Calculated properties

[GFN1-xTB (tight binding)] WSSe [R3m] (remark: doubtful: it relaxed to a cell whose proportions differ from the given one's by over 8%): calculated bandgap energy = 1.43 eV [observed: WSSe (R3m): optical gap 1.84 eV (film, 1 layer, photoluminescence band centre)]
[rSCAN] ordered Ba₀.₇₅Sr₀.₂₅O [Cmmm]: calculated bandgap energy = 2.42 eV
[BEEF-vdW] AgSb₂F₁₂ [P-1]: calculated bandgap energy = 0.00 eV
[r2SCAN] ordered MoAs₀.₂₅P₁.₇₅ [P3m1]: calculated bandgap energy = 0.00 eV
[GW (G0W0 from HSE06)] Cu3AgCl4 [I-42m], +1.6% biaxial strain in the (001) plane, other dimensions held: calculated bandgap energy = 2.47 eV
[HSE06] tetragonal SrTiO3 [I4/mcm]: calculated bandgap energy = 3.39 eV [observed: band gap 3.2 eV (single crystal, 4.2 K, spectroscopic ellipsometry)]
[LDA] Ta4GaSi [I422]: calculated bandgap energy = 0.00 eV
[HSE06] ordered CaS₀.₇₅Se₀.₂₅ [Pm-3m]: calculated bandgap energy = 3.32 eV
[SG4] ScSi2 [Cmcm]: calculated bandgap energy = 0.00 eV
[HISS] Ti₄AuInC₂ [P-6m2]: calculated bandgap energy = 0.00 eV
[DD-RSH-CAM] Sb₄O₂S₂TeSe [Cm], +2% strain applied along the [010] axis: calculated bandgap energy = 1.42 eV
[RS-DDH] CdTe [R3m]: calculated bandgap energy = 1.54 eV [observed: CdTe (F-43m): band gap 1.56 eV (bulk)]
[HSE06] BaCu₂InSn [I-4m2]: calculated bandgap energy = 0.00 eV
[B3PW91] LiMgTlF₄ [I4mm]: calculated bandgap energy = 5.25 eV
[HSE12s] Y2AgSi [Fm-3m]: calculated bandgap energy = 0.00 eV
[HSE06] CsLi₂Sb [Amm2]: calculated bandgap energy = 1.25 eV
[DSH] RbBrF [I4/mmm], on the lattice of RbIF: calculated bandgap energy = 5.97 eV
[HSE12s] V₂Pt₃Ir₃ [P-6m2]: calculated bandgap energy = 0.00 eV
[WC+SOC] W₄Nb₇Mo [I4/mmm]: calculated bandgap energy = 0.00 eV
[HSE06] K₂Ag₂TiS₄ [C222]: calculated bandgap energy = 2.55 eV
[optB88-vdW] MgHf₂Ir [Fm-3m]: calculated bandgap energy = 0.00 eV
[MS2] LiAuC₂ [P-6m2]: calculated bandgap energy = 1.29 eV
[HSE06] Hf₄Au₄InGa₃ [P-43m], at p = 2 GPa: calculated bandgap energy = 0.76 eV
[HSE06] Ga₂S₂Se [Imm2]: calculated bandgap energy = 1.70 eV